Calculated properties

formula & symmetry & case & functional & remark & calculated energy gap [eV] & experiment \\
\hline
RbK5Cl6 & C2/m & - & PBE0 & - & 7.35 & - \\
TaSbO5 & I4mm & - & PBEsol & - & 1.88 & - \\
ScGe & Cmcm & - & AM05 & - & 0.00 & - \\
α-cristobalite-like CO2 & P41212 & - & LDA & - & 6.46 & - \\
MnMoN2 & P-6m2 & under 3 GPa pressure & rVV10 & - & 0.00 & - \\
IrNiCu4Ga4 & P4mm & - & PBE & - & 0.00 & - \\
ordered Sn0.5Ge0.5O & Cmc21 & - & GW (G0W0@PBE) & - & 2.00 & - \\
tetragonal Ruddlesden-Popper Sr3Hf2O7 & - & under 6 GPa pressure & HSE06 & - & 5.28 & - \\
Ba2LaNbO6 & C2/m & - & vdW-DF-cx & - & 3.05 & - \\
CdI2-type MgI2 & - & under +3.38% shear between [1-100] and [11-20] & HSE06@PBE & - & 4.29 & - \\
Hf3Mo2N5 & Immm & - & MS2 & - & 0.00 & - \\
PbCdSeTe & R3m & - & r2SCAN & - & 0.36 & - \\
TaSi4C5 & P3m1 & -0.75% biaxial strain in the (0001) plane & r2SCAN & - & 0.00 & - \\
Mg2HfGeO6 & R3 & - & PBE0@PBE & - & 6.47 & - \\
beta-Si3N4 & P63/m & +1.2% biaxial strain in the (0001) plane & HSE06 & - & 5.89 & unstrained Si3N4 (amorphous): band gap = 5.0 eV (stoichiometric) \\
ordered In0.5Al0.5Sb & P-4m2 & +0.8% uniaxial deformation along [001] & PBE0 & - & 1.92 & - \\
SnTe & Cmcm & - & r2SCAN & doubtful: so small a gap may close between the k-points & 0.07 & SnTe (Fm-3m): band gap = 0.18 eV \\
SrIn2S4 & Cccm & +4.5% shear strain between [010] and [100] & HSE06@PBE & - & 2.98 & - \\
Cd2Si2Sb3I3 & Cm & in the unit cell of Cd2Si2As3I3 & rev-vdW-DF2 & - & 0.00 & - \\
ordered Hf0.25Ti0.75O2 & Pmmm & - & revPBE & - & 1.89 & - \\
MgZnO2 & Pmn21 & - & PBEsol+U & - & 2.13 & MgZnO2 (alloy, P63mc): band gap = 4.5 eV (film) \\
Pb3HgMgTe5 & R3m & uniaxial ε_[0001] = +2.4%, ε⊥ = 0 & PBE & - & 0.00 & - \\
InGaSeTe & Cm & (100) biaxial strain, ε = -1.5% & HSE06@PBE & - & 0.99 & - \\
ordered Sc0.5In0.5N & P4/mmm & - & GW (G0W0@LDA) & - & 1.04 & - \\